With PBE+D3(BJ), we obtain for rhombohedral ordered InSe₀.₇₅S₀.₂₅ (R3m) (remark: doubtful: the cell and its end members may not have kept one structure) an enthalpy of mixing ΔH_mix from the R3m end members InSe and InS of 4.374 meV atom⁻¹.
With SevenNet-l3i5 (machine-learned potential), we obtain for a neutral H interstitial in α-cristobalite SiO2 (P41212) (24-atom cell, Si-rich) a formation enthalpy of 2.52 eV.
With rSCAN, we obtain for the (11-20) surface of CsLiS (P63/mmc) (8.5 Å film) a calculated bandgap of 2.53 eV.
With HSE06@PBE, we obtain for a neutral O interstitial (Oᵢ) in monoclinic In₃Al₂P₃As₂ (Cm) (30-site supercell) a calculated largest Eg near the Fermi energy of 1.241 eV and a calculated energy gap between occupied and unoccupied states of 1.241 eV.
With MACE-MPA-0 (machine-learned potential), we obtain for MgCd2ZnS2O2 (Amm2) a bulk modulus B0 of 71 GPa.
With LDA, we obtain for face-centered cubic scandium a cell volume per atom of 22.4 Å³ per atom. In the lab, it shows a volume of 23.41 Å³/atom (diffraction).
Calculations on a neutral missing O atom (VO) in tetragonal bismuth orthoarsenate (I4₁/a) (24-atom supercell, referenced to the pure elements) with GGA-PBEsol yield a formation enthalpy of 2.04 eV.
With PET-MAD-S 1.6+D3(BJ) (machine-learned potential), we obtain for cubic perovskite CaRbF₃ a Voigt–Reuss–Hill shear modulus of 27.42 GPa, an E_VRH of 70.62 GPa, an elastic modulus C11 of 122.8 GPa, an elastic modulus C12 of 21.76 GPa, an elastic modulus C44 of 17.76 GPa and a Poisson's ratio (Voigt–Reuss–Hill average) of 0.288. Measurements on it find a shear modulus of 27.28 GPa (perovskite, 298 K, Hill average of measured single-crystal constants, ultrasonic pulse) and a Poisson's ratio of 0.27 (perovskite, 298 K, Hill average of measured single-crystal constants, ultrasonic pulse).
With WC, we obtain for trigonal Cr₃NiSb₄ (P3̄m1) a density of states within about 0.4 eV of the Fermi energy of 0.690 states/eV per atom, a spin polarisation in the vicinity of the Fermi level of -0.63 % and a largest on-site spin moment of 2.630 Bohr magnetons.
With AM05, we obtain for the (101) facet of tetragonal KInTe₂ (I4/mcm) (film thickness 5.7 Å) a surface formation energy of 0.14 J m-2.
Calculations on Ta substituting for W in WMoSe2Te2 (P-6m2) (1 in 4) with rev-vdW-DF2 yield a lattice constant a of 3.430 Å, a unit-cell parameter c of 13.61 Å, a mean dopant-site bond length (CN = 6) of 2.778 Å and a relative change in volume per atom of 1.153 %.
Calculations on orthorhombic Fe₅PtNi₄ (Pmmm) with GGA-PBE yield an isotropic aggregate VP of 5.562 km s⁻¹, a transverse sound velocity vt of the polycrystalline aggregate of 2.960 km s⁻¹ and a Debye temperature from elastic constants of 431.0 K.
Calculations on triclinic Y₂Ga₂AlInN₆ (P1) with GGA-PBE yield a mass density of 5.341 g cm⁻³, an average nearest-neighbor distance of 2.008 Å, a lattice constant a of 5.377 Å, a unit-cell parameter b of 6.004 Å, a unit-cell parameter c of 6.020 Å and a mean Al–neighbor distance (4 nearest neighbors) of 1.927 Å.
Calculations on the (110) facet of tetragonal barium tungsten oxide (I4₁/amd) (film thickness 8.5 Å) with GGA-PBEsol yield a surface formation energy of 0.40 J m-2.
Calculations on tetragonal CuNi (P4/mmm) with GGA-PBE yield a density of states within about 0.2 eV of the Fermi energy of 0.924 states/eV per atom, a spin polarisation in the vicinity of the Fermi level of -58.64 % and a largest on-site spin moment of 0.553 Bohr magnetons.
Calculations on the (112̄0) facet of wurtzite cadmium monoxide (film thickness 3.6 Å) with GGA-PBEsol yield a valence band maximum below the vacuum level of 6.09 eV.
With HSE06@PBE, we obtain for the (010) facet of monoclinic MgCd₂SeTe₂ (Cm) (film thickness 6.7 Å) a calculated bandgap of 2.57 eV.
With GGA-PBEsol, we obtain for the (112̄0) facet of alpha-germanium(II) telluride (R3m) (film thickness 4.2 Å) an electron affinity χ of 4.15 eV. When GeTe (R3m) is measured, the electron affinity is 4.2 eV (2e+20 carriers per cm³, from Al-Al2O3-GeTe junction, tunnelling).
Calculations on the (110) surface of NiCuO4 (Imma) (6.0 Å film) with GGA-PBEsol yield a magnetization M of 0.17 μB/atom.
Calculations on the (0001) facet of hexagonal Ti₃Se₄ (P6₃/m) (film thickness 3.6 Å) with GGA-PBE yield a surface formation energy of 0.41 J m-2.
With PBE0@PBE, we obtain for an atomically thin sheet of rhombohedral BiSbBr₆ (R3) (1-layer) a calculated lowest direct bandgap of 4.101 eV.
With SCAN, we obtain for a neutral missing Y atom (VY) (site 1 of 2) in monoclinic Y₂TaNbO₈ (C2) (24-site supercell) a total spin moment per cell of 3 Bohr magnetons and a largest on-site spin moment of 0.599 Bohr magnetons.
Calculations on ScInN2 (R-3m) with PET-OMAD-S+D3(BJ) (machine-learned potential) yield a cell volume per atom of 11.6 Å³ per atom.
Calculations on C15 ScNi₂ with GGA-PBE yield a density of states within about 0.4 eV of the Fermi energy of 0.830 states/eV per atom.
With PBEsol+D3(BJ), we obtain for the (101̄0) facet of trigonal PbCa₂F₆ (P3̄m1) (film thickness 10.3 Å) a valence band maximum below the vacuum level of 6.47 eV.
Calculations on trigonal copper monoiodide (P3m1) with r²SCAN+D3(BJ) yield a calculated lowest direct bandgap of 2.144 eV. In the lab, CuI (F-43m) shows a band gap of 2.95 eV.
Calculations on monoclinic dysprosium orthotantalate (P2/c) with MACE-MPA-0 (machine-learned potential) (remark: not the ground state) yield an enthalpy of formation of -3.46 eV/atom.
Calculations on the (001) facet of β-ruthenium tetraphosphide (film thickness 11.6 Å) with LDA yield a valence band maximum below the vacuum level of 5.19 eV.
Calculations on a Zn-for-Ga substitution (ZnGa) in trigonal GaAl₂P₃ (P3m1) (1 in every 4 substituted) with PET-MAD-S 1.6+D3(BJ) (machine-learned potential) yield a substitution energy E_sub of 0.80 eV.
Calculations on trigonal Zr₃CN₂ (P3̄m1) with GGA-PBEsol yield a lattice constant a of 3.251 Å and a unit-cell parameter c of 15.88 Å.
Calculations on the (11-20) surface of wurtzite SiGe (P63mc) (5.9 Å film, hydrogen-capped) with r²SCAN yield an electron affinity χ of 2.76 eV.
With r²SCAN, we obtain for a sheet of Si5C3 an average in-plane Young's modulus Y2D of 133.9 N/m.